Formula & Space group & Case & Theory & Remark & Result & lab value \\
\hline
GdTlS2 & R-3m & - & PBEsol+U+SOC & - & maximum local spin moment 6.829 μ_B; maximum absolute local orbital moment 0.007 μ_B & - \\
Mg3SnS4 & P4/mmm & +1.8% shear strain between [100] and [001] & r2SCAN-L & - & mean density of states in a window of roughly ±0.2 eV centred on EF 0.019 states/eV per atom; strain-induced change in total energy 0.746 meV/atom; shear stress σs 0.686 GPa & - \\
Pt2 S2 Se4 Ti1 & P3m1, #156 & (0001) plane strained biaxially by -0.5% & r2SCAN+D3(BJ)-ATM & doubtful: the gap is so narrow that the bands may be crossed or inverted & calculated minimum direct band gap 0.216 eV & - \\
WRh2Al intermetallic & I4/mmm, #139 & in the TaRh2Al lattice & DFT-LDA & - & calculated band gap Eg 0.00 eV & - \\
C3 Ge1 Nb3 Sn1 & R3m, #160 & - & r²SCAN & - & calculated band gap Eg 0.00 eV & - \\
TaSnSe2 (tantalum tin selenide) & P-6m2, #187 & -2.25% [1-100] uniaxial strain & v2-sregTM & - & mean density of states in a window of roughly ±0.2 eV centred on EF 0.394 states/eV per atom; average band velocity magnitude at EF 5.306 10⁵ m/s & - \\
InGa2Ge (indium gallium germanide) & Pmmm, #47 & - & r²SCAN & doubtful: the k-mesh, or the interpolation on it, may be too coarse & mean density of states in a window of roughly ±0.2 eV centred on EF 0.411 states/eV per atom; average band velocity magnitude at EF 9.610 10⁵ m/s & - \\
Al6 As5 P1 & P-4m2, #115 & - & PET-MAD-S 1.6 (machine-learned potential) & without LO-TO splitting & highest phonon wavenumber at q = 0 (without LO–TO splitting) 442 cm-1 & - \\
BaMnWO6 (barium manganese tungsten oxide) & P312, #149 & - & r²SCAN & doubtful & me* 2.55 m_0 & - \\
stannite Cu2ZnGeSe4 & - & in the Cu2ZnSnSe4 lattice & HSE03 & - & calculated minimum direct band gap 0.454 eV & unstrained Cu2ZnGeSe4 (I-4): band gap = 1.38 eV (powder, diffuse reflectance) \\
ScRuGa5 intermetallic & P4/mmm, #123 & - & WC & - & calculated band gap Eg 0.00 eV & - \\
Ga2 S2 Se2 Zn1 & C2, #5 & - & r²SCAN & - & ΔHf -0.83 eV atom⁻¹ & - \\
B2 CoFe & - & - & GGA-PBEsol & - & ΔHf -0.03 eV atom⁻¹ & - \\
TaMo5 & P-3m1 & - & PET-OMat-S (machine-learned potential) & without LO-TO splitting & highest phonon wavenumber at q = 0 (without LO–TO splitting) 231 cm-1 & - \\
NbPt2Ni intermetallic & I-4m2, #119 & - & PET-OMat-S (machine-learned potential) & - & lowest zone-center optical phonon frequency (negative if imaginary) 122.6 cm-1 & - \\
KNaS & Pnma & - & GGA-PBEsol & - & lowest zone-center optical phonon frequency (negative if imaginary) -89.75 cm-1 & - \\